Computed values

Compound & Space group & System & Functional & Remark & Result & experiment \\
\hline
LiCoCl$_{3}$ & Cmc2$_{1}$ & ferromagnetic (001) planes stacked antiferromagnetically & TASK & - & calculated band gap 1.37 eV & - \\
Zn$_{7}$STe$_{6}$ & R$\bar{3}$m & - & PET-OMAD-S (machine-learned potential) & without LO-TO splitting & top optical phonon 188 cm-1 & - \\
AgSbSn & R-3m & - & PBEsol & doubtful & density of states within about 0.2 eV of the Fermi level 0.291 states/eV per atom & - \\
C$_{3}$H$_{6}$N$_{10}$O$_{3}$ & P1 & under 8 GPa pressure & r2SCAN+D3(BJ) & doubtful & hole mass (harmonic mean over directions) 1.779 m_e & - \\
Sr$_{2}$ZrBiO$_{6}$ & P2$_{1}$/c & under uniaxial strain of +1.5% in the [010] direction & MACE-MPA-0 (machine-learned potential) & - & volume 15.3 Å³/atom & - \\
HgI & I4/mmm & under biaxial strain of -2% in the (001) plane & r2SCAN+D3(BJ) & - & calculated band gap 1.52 eV & HgI (I4/mmm): band gap 2.37 eV (at 300 K, by optical absorption, on a single crystal) \\
Cs$_{2}$Cd$_{2}$SbBi & P4mm & - & PET-OMAD-S (machine-learned potential) & - & elastic constant C44 8.41 GPa; Poisson's ratio (Hill average) 0.252; longitudinal speed of sound in a polycrystal 2.236 km/s; transverse speed of sound in a polycrystal 1.287 km/s; elastic Debye temperature 128.5 K & - \\
C8H4P2 & P21/c & - & rVV10 & doubtful: it relaxed to a cell whose proportions differ from the given one's by over 8% & volume 13.9 Å³/atom & - \\
V$_{11}$Mo & Immm & under uniaxial strain of -0.75% in the [010] direction & r2SCAN & - & lattice constant a 4.229 Å; lattice constant b 5.946 Å; lattice constant c 12.79 Å; density 6.775 g/cm³; mean distance to the nearest neighbour 2.559 Å; shortest distance from V to its first shell of neighbours 2.536 Å & - \\
Pd$_{4}$NiCoSn$_{2}$ & Pmmm & - & HSE06 & - & calculated band gap 0.00 eV & - \\
Pb$_{2}$RuBiO$_{6}$ & Fm$\bar{3}$m & - & AM05 & - & net moment 0.28 μB/atom & - \\
Zn$_{8}$Pb & I4/mmm & - & SOGGA & - & density of states within about 0.2 eV of the Fermi level 0.282 states/eV per atom & - \\
La3Ru2Ge3 & C2/m & - & r2SCAN & - & energy of formation -0.68 eV/atom & - \\
TiSi$_{3}$NbC$_{5}$ & P3m1 & - & MACE-MPA-0 (machine-learned potential) & - & volume 11.8 Å³/atom & - \\
PbHg$_{3}$Te$_{4}$ & Amm2 & atomic ordering with Imm2 symmetry & PBEsol & - & density 7.313 g/cm³; mean distance to the nearest neighbour 2.866 Å; lattice constant a 4.665 Å; lattice constant b 9.619 Å; lattice constant c 13.35 Å & - \\
Nb3Au2 & I4/mmm & +1% biaxial strain in the (001) plane, other dimensions held & PBEsol & - & density of states within about 0.2 eV of the Fermi level 0.680 states/eV per atom; energy relative to the unstrained cell 4.381 meV/atom; mean in-plane stress, positive in tension 4.146 GPa & - \\
ScOBr & C2/m & - & r2SCAN+D3(BJ) & - & calculated smallest direct gap 3.839 eV & - \\
Ti$_{2}$TaMoC$_{3}$ & P$\bar{1}$ & ordered, space group P$\bar{1}$, 80% unlike pairs & LDA & - & calculated band gap 0.00 eV & - \\
Li$_{2}$HgGeS$_{2}$Se$_{2}$ & Fmm2 & - & r2SCAN & - & calculated smallest direct gap 1.553 eV & - \\
CsCr5Se8 & C2/m & at 2 GPa & TASK & - & largest spin moment on one atom 3.464 μB & - \\
Ti$_{2}$V$_{3}$Cu & R$\bar{3}$m & - & SevenNet-0 (machine-learned potential) & - & elastic constant C44 37.23 GPa; Poisson's ratio (Hill average) 0.373; longitudinal speed of sound in a polycrystal 5.904 km/s; transverse speed of sound in a polycrystal 2.654 km/s; elastic Debye temperature 365.2 K & - \\
P$_{8}$S$_{9}$ & R$\bar{3}$m & - & r2SCAN+D3(BJ) & - & energy of formation 0.04 eV/atom & - \\
Sn$_{2}$BiSbS$_{5}$ & Cmc2$_{1}$ & using the Sn$_{2}$BiSbSe$_{5}$ cell parameters & r2SCAN0 & - & calculated smallest direct gap 1.837 eV & - \\
γ-MnS & P63mc & at 1.5 GPa & mBEEF & not the ground state & largest spin moment on one atom 4.514 μB & MnS (wurtzite, P63mc) at ambient pressure: ordered moment 5 μB (for Mn) \\